At the revPBE+D3 level, cubic BAs (F-43m) shows a ΔEf of -0.1 eV per atom.
At the DFT-PBE level, B2 TiOs (Pm-3m) shows a ΔEf of -0.7 eV per atom.
At the HSE06+D3 level, scheelite-type CaMoO4 (I41/a) (remark: the highest of several in any direction) shows an ωLO(q → 0) of 954 cm⁻¹.
In experiments on MgMoO4 (C2/m), the optical gap is 4.97 eV (the energy at which the edge's Urbach tails converge, from 100 to 500 K, by optical absorption, on a single crystal). According to r2SCAN+rVV10, wolframite-type MgMoO4 (P2/c) has a calculated minimum vertical gap between the valence and conduction bands of 2.96 eV.
At the HSEsol level, beryllonite (NaBePO4) (P21/c) shows a calculated minimum vertical gap between the valence and conduction bands of 7.65 eV.
Measurements on TaAl3 (I4/mmm) find a formation enthalpy of -26.1 kcal/mol (298 K). According to r2SCAN-L, D022 TaAl3 (I4/mmm) has a ΔEf of -0.4 eV per atom.
As measured, ZnO (P63mc) has an electronic permittivity of 3.75 (wurtzite). At the r2SCAN+D3 level, wurtzite ZnO (P6_3mc) shows an optical dielectric constant of 4.35.
When CaBi2 (Cmcm) is measured, the Debye temperature is 157 K (orthorhombic ZrSi2 type, single crystal, calorimetric, low-temperature specific heat in 500 Oe). According to r2SCAN+rVV10, CaBi2 (Cmcm) has a longitudinal acoustic velocity (vL) of 2.88 km/s, a transverse sound velocity vt of 1.54 km/s and a Debye temperature θD of 162 K.
Experimentally, Te (P3121) has a = 4.457, c = 5.927 Å (trigonal (A8)). At the DFT-r2SCAN level, trigonal Te (P3121) shows an a of 4.552 Å and a lattice constant c of 5.927 Å.
In experiments on HgIn2Te4 (I-42m), the C11 is 43.1 GPa (defect stannite, single crystal, 77 K, ultrasonic), the C12 is 25.4 GPa (defect stannite, single crystal, ultrasonic pulse superposition) and the C13 is 21.8 GPa (defect stannite, single crystal, 77 K, ultrasonic). According to DFT-r2SCAN, HgIn2Te4 (I-42m) has an isotropic modulus of rigidity of 14.1 GPa, a polycrystalline elastic modulus E of 35.9 GPa, an isotropic transverse contraction ratio of 0.276, an elastic constant C11 of 39.4 GPa, an elastic constant C12 of 25.3 GPa and an elastic constant C13 of 18.9 GPa.
Experiment gives Ba3Tb2P4S16 (Pbcn) a = 19.113, b = 10.261, c = 12.616 Å (293 K, diffraction, on the paper's own axes). At the revPBE level, Ba3Tb2P4S16 (Pbcn) shows an a of 19.835 Å, a b lattice parameter of 10.621 Å and a lattice constant c of 13.018 Å.
When KEuGeS4 (P21) is measured, the band gap is 1.71 eV (monoclinic). At the HSE06+D3 level, KEuGeS4 (P2_1) shows a calculated minimum vertical gap between the valence and conduction bands of 1.01 eV.
When GaF3 (R-3c) is measured, the formation enthalpy is -1163 kJ/mol (298 K). According to DFT (LDA), GaF3 (R-3c) has a ΔEf of -2.9 eV per atom.
As measured, CdIn2Te4 (I-4) has a smallest direct gap of 1.25 eV (293 K, unpolarized, optical absorption). According to mTASK, defect chalcopyrite CdIn2Te4 (r2SCAN+rVV10 optimized structure) has a calculated minimum vertical gap between the valence and conduction bands of 2.26 eV.
Measurements on EuPO4 (P21/c) find a bulk modulus of 127 GPa (polycrystal). According to DFT (LDA), monazite EuPO4 has a K0 of 126 GPa.
According to DFT-HSE06, BaSm2Ti4O12 (Pm) has an a of 12.142 Å, a b lattice parameter of 7.599 Å, a lattice constant c of 22.499 Å and a lattice angle β of 90.40 degrees.